{"formula": "orthorhombic NaSbSeTe", "sg": "Pmn2_1", "xc": "SevenNet-0+D3(BJ) (machine-learned potential)", "remark": "doubtful", "volume per atom [A^3/atom]": 28.1}
{"formula": "monoclinic RbInBr4", "sg": "P2_1/c", "xc": "r²SCAN", "volume per atom [A^3/atom]": 35.2}
{"formula": "orthorhombic TiAl4", "sg": "Immm", "xc": "PET-OMat-S (machine-learned potential)", "volume per atom [A^3/atom]": 16.3}
{"formula": "Li2TeO4", "sg": "Cmcm", "xc": "SevenNet-0 (machine-learned potential)", "volume per atom [A^3/atom]": 12.3, "experimental value": "Li2TeO4 (P4122): volume 10.82 Å³/atom (diffraction)"}
{"formula": "monoclinic Nb3Co3Ni5", "sg": "Cm", "xc": "MACE-MPA-0 (machine-learned potential)", "volume per atom [A^3/atom]": 12.7}
{"formula": "monoclinic Ca2Ti3O8", "sg": "C2/m", "xc": "PBEsol", "volume per atom [A^3/atom]": 12.1}
{"formula": "monoclinic Pb3Sn2S5", "sg": "C2/m", "xc": "PET-OMat-S (machine-learned potential)", "volume per atom [A^3/atom]": 26.2}
{"formula": "Li2Sb2Se3S", "sg": "Pm", "xc": "r²SCAN", "volume per atom [A^3/atom]": 24.1}
{"formula": "monoclinic IrCS4", "sg": "P2_1/c", "xc": "SevenNet-l3i5 (machine-learned potential)", "volume per atom [A^3/atom]": 18.8}
{"formula": "platinum", "xc": "r²SCAN", "volume per atom [A^3/atom]": 15.3, "experimental value": "volume 15.09 Å³/atom (diffraction)"}
{"formula": "cubic AlB3N4", "sg": "P-43m", "xc": "revPBE", "volume per atom [A^3/atom]": 7.1}
{"formula": "indium monophosphide", "xc": "SCAN", "volume per atom [A^3/atom]": 25.4, "experimental value": "volume 25.27 Å³/atom (diffraction)"}
{"formula": "tetragonal scheelite bismuth vanadium tetraoxide", "xc": "PET-OMat-S (machine-learned potential)", "volume per atom [A^3/atom]": 13.2, "experimental value": "BiVO4 (Pbcn): volume 13.46 Å³/atom (diffraction)"}
{"formula": "trigonal In6P3SbAs2", "sg": "P31m", "xc": "MACE-MPA-0+D3(BJ) (machine-learned potential)", "volume per atom [A^3/atom]": 28.1}
{"formula": "trigonal tellurium", "sg": "P3_121", "xc": "PBEsol", "volume per atom [A^3/atom]": 32.1, "experimental value": "volume 33.94 Å³/atom (diffraction)"}
{"formula": "hexagonal ordered Mg0.5Zn0.5Se", "sg": "P6_3mc", "xc": "AM05", "volume per atom [A^3/atom]": 25.2}
{"formula": "NiP", "sg": "Pbca", "xc": "MACE-MPA-0 (machine-learned potential)", "volume per atom [A^3/atom]": 12.7, "experimental value": "volume 12.72 Å³/atom (diffraction)"}
{"formula": "orthorhombic ordered ZnSe0.6Te0.4", "sg": "Imm2", "xc": "PBEsol", "volume per atom [A^3/atom]": 24.5}
{"formula": "rhombohedral Cd2In3AlO8", "sg": "R-3m", "xc": "PBEsol", "volume per atom [A^3/atom]": 13.0}
{"formula": "Mg2Zn5CdO8", "sg": "Pm", "xc": "MACE-MPA-0+D3(BJ) (machine-learned potential)", "volume per atom [A^3/atom]": 12.6}
{"formula": "monoclinic Os4Cd3Si3", "sg": "C2/m", "xc": "PBEsol", "volume per atom [A^3/atom]": 14.9}
{"formula": "monoclinic B2AsN", "sg": "Cm", "xc": "PET-MAD-S 1.6 (machine-learned potential)", "volume per atom [A^3/atom]": 9.4}
{"formula": "In3AlTeSe3", "sg": "P3m1", "xc": "PET-MAD-S 1.6+D3(BJ) (machine-learned potential)", "volume per atom [A^3/atom]": 29.4}
{"formula": "tetragonal SrPbHfTiO6", "sg": "I-4", "xc": "r²SCAN", "volume per atom [A^3/atom]": 12.9}